## hexagonal NaHgAs (sodium mercury arsenide) (space group P6_3mc)
r2SCAN+rVV10 results
bulk modulus B: 49 GPa

## Cs4AgAu3 (space group Im-3m)
r2SCAN results
net magnetic moment μ: 0.00 μB/atom

## hexagonal SrGe2 (strontium digermanide) (space group P6_3/mmc)
r2SCAN+rVV10 results
mean atomic volume: 26.1 Å3/atom
experiment: SrGe2 (P-3m1): volume = 25.11 Å³/atom (diffraction)

## YCrNbO6 (space group Pc)
PET-OMat, harmonic, on a structure that the potential relaxed and DFT didn't results
minimum optical mode frequency at Γ from a machine-learning force field (MLFF, imaginary modes negative): 38 cm⁻¹
highest Γ-point phonon frequency without LO-TO splitting (machine-learning potential): 824 cm⁻¹
MLIP-predicted frequency of the softest cell-doubling mode (negative for an unstable mode): 19 cm⁻¹
MLIP minimum phonon frequency ω_min (negative if imaginary, otherwise 0): 0 cm⁻¹
phonon ω_max (MLIP): 824 cm⁻¹
mean phonon frequency ⟨ω⟩ (MLIP): 359 cm⁻¹

## nickeline (nickel monoarsenide) (space group P6_3/mmc)
r2SCAN+rVV10 results
crystal density: 7.95 g cm⁻³
crystal binding energy relative to isolated atoms: 4.30 eV atom⁻¹
density of states at the Fermi level: 0.456 per eV per atom
experiment: density = 7.8 g/cm³ (niccolite)

## monoclinic As2O5 (diarsenic pentoxide) (space group C2/c)
r2SCAN+rVV10 results
formation enthalpy: -1.20 eV atom⁻¹
experiment: As2O5 (orthorhombic, P212121): formation enthalpy = -924.9 kJ/mol, or -1.369 eV/atom (298.15 K)

## monoclinic SrMgIn2O5 (strontium magnesium indium oxide) (space group C2/m)
r2SCAN results
mean atomic volume: 12.6 Å3/atom

## rhombohedral Ti2In2N (titanium indium nitride) (space group R-3m)
r2SCAN+DMFT at 600 K with a fixed double counting, paramagnetic results
DMFT spectral gap in the paramagnetic state: 0.0 eV
DMFT mass enhancement: 1.17
γ_DMFT per f.u.: 7.6 mJ/(mol K²)
highest DMFT-calculated instantaneous local moment along the quantization axis: 1.54 μB
largest screened local moment along one axis from paramagnetic DMFT: 0.11 μB

## orthorhombic ScAl3O6 (scandium aluminum oxide) (space group Pca2_1)
r2SCAN results
crystal density: 3.66 g cm⁻³
energy relative to competing phases: 41 meV atom⁻¹
crystal binding energy relative to isolated atoms: 6.59 eV atom⁻¹

## trigonal Be1 N1 O1 Sc1 (space group P3m1), (01-13) surface plane
r2SCAN results
remark: may be polar
surface energy per unit area: 1.73 J/m²

## Mo3Mn (space group P4/mmm), (201) surface
r2SCAN results
workfunction: 4.01 eV

## tetragonal NaLiS (sodium lithium sulfide) (space group P4/nmm)
r2SCAN+rVV10 results
bulk modulus B: 39 GPa

## triclinic CaRuO5 (calcium ruthenium oxide) (space group P1)
r2SCAN results
remark: the magnetic order is undecided
maximum local magnetic moment: 0.79 μB
volume magnetization μ_0M: 0.04 T
energy of the lowest non-ferromagnetic order relative to the ferromagnetic state: -13 meV per magnetic atom

## orthorhombic YScTiO5 (yttrium scandium titanium oxide) (space group Pbam)
r2SCAN results
formation enthalpy: -3.65 eV atom⁻¹

## tetragonal Sc-Sn compound ScSn (space group I4_1/amd), no spin
r2SCAN results
crystal density: 6.00 g cm⁻³
crystal binding energy relative to isolated atoms: 4.34 eV atom⁻¹
density of states at the Fermi level: 0.271 per eV per atom

## cubic Co-Rh-Bi compound CoRhBi (space group F-43m)
r2SCAN+rVV10 results
bulk modulus B: 123 GPa